Computed values

Within GGA-PBEsol, Hg3SeTe2 [P-3m1, no. 164] (on the lattice of Cd3SeTe2) is found to have a density of states within about 0.2 eV of the Fermi level of 0.512 states/eV per atom. Experiment gives unstrained Co (P63/mmc) an ordered moment of 1.71 μB (powder, for Co). Within r²SCAN, hcp cobalt [P63/mmc, no. 194] (+2.4% biaxial strain in the (0001) plane) is found to have a density of states within about 0.2 eV of the Fermi level of 0.801 states/eV per atom, a spin polarisation near the Fermi level of -68.78 %, a largest spin moment on one atom of 1.810 μB, an energy relative to the unstrained cell of 16.24 meV/atom and a mean in-plane stress, positive in tension of 9.531 GPa. Within GGA-PBE, ordered Ti0.5Hf0.5 [Pmm2, no. 25] (on the lattice of TiNb) is found to have a density of states within about 0.2 eV of the Fermi level of 1.098 states/eV per atom. Within r2SCAN+rVV10, Ta3W2C5 [R-3m] (at 2 GPa) (remark: doubtful) is found to have a density of states within about 0.2 eV of the Fermi level of 0.312 states/eV per atom. Within GGA-PBE, FePtPdNi [Pmmm] (+3% biaxial strain in the (001) plane, other dimensions held) is found to have a density of states within about 0.2 eV of the Fermi level of 0.900 states/eV per atom, a mean Fermi velocity of 2.810 10⁵ m/s, a spin polarisation near the Fermi level of -59.39 %, a largest spin moment on one atom of 3.250 μB, an energy relative to the unstrained cell of 29.11 meV/atom and a mean in-plane stress, positive in tension of 10.68 GPa. NiAgSrAs2 [I-4m2, no. 119] (+2% biaxial strain in the (001) plane, other dimensions held) was studied in SCAN, where its density of states within about 0.2 eV of the Fermi level equals 0.380 states/eV per atom. ReMoSe4 [P-6m2, no. 187] (at 3 GPa) was studied in LDA, where its density of states within about 0.2 eV of the Fermi level equals 0.488 states/eV per atom. Pt6SnSi [P4/mmm] (at 1.5 GPa) was studied in LAK, where its density of states within about 0.2 eV of the Fermi level equals 0.312 states/eV per atom. Within r2SCAN+D3(BJ), In2PSb [R3m] is found to have a density of states within about 0.2 eV of the Fermi level of 0.023 states/eV per atom. Within GGA-PBEsol, WMoSi4 [C2/m] (+1.5% uniaxial strain along [001]) is found to have a density of states within about 0.2 eV of the Fermi level of 0.090 states/eV per atom, an energy relative to the unstrained cell of 3.401 meV/atom and a uniaxial stress, positive in tension of 5.537 GPa. AlZrHf2 [Pmm2, no. 25] was studied in r²SCAN, where its density of states within about 0.2 eV of the Fermi level equals 0.798 states/eV per atom and its mean Fermi velocity equals 2.825 10⁵ m/s. Within r²SCAN, Nb [Im-3m] is found to have a density of states within about 0.2 eV of the Fermi level of 1.439 states/eV per atom and a mean Fermi velocity of 5.872 10⁵ m/s. Within GGA-PBE, Sc5Lu3S [P-62m, no. 189] is found to have a density of states within about 0.2 eV of the Fermi level of 1.273 states/eV per atom. Within GGA-PBEsol, PtTiSi2 [Pmmm, no. 47] is found to have a density of states within about 0.2 eV of the Fermi level of 0.544 states/eV per atom and a mean Fermi velocity of 4.468 10⁵ m/s. Within vdW-DF-cx, PtZrSi2 [Pmn21, no. 31] (+2.4% biaxial strain in the (010) plane) is found to have a density of states within about 0.2 eV of the Fermi level of 0.332 states/eV per atom. A sheet of SnZrSe2Te2 (-1.2% biaxial strain in its plane) was studied in MS2 (remark: doubtful), where its density of states within about 0.2 eV of the Fermi level equals 0.159 states/eV per atom.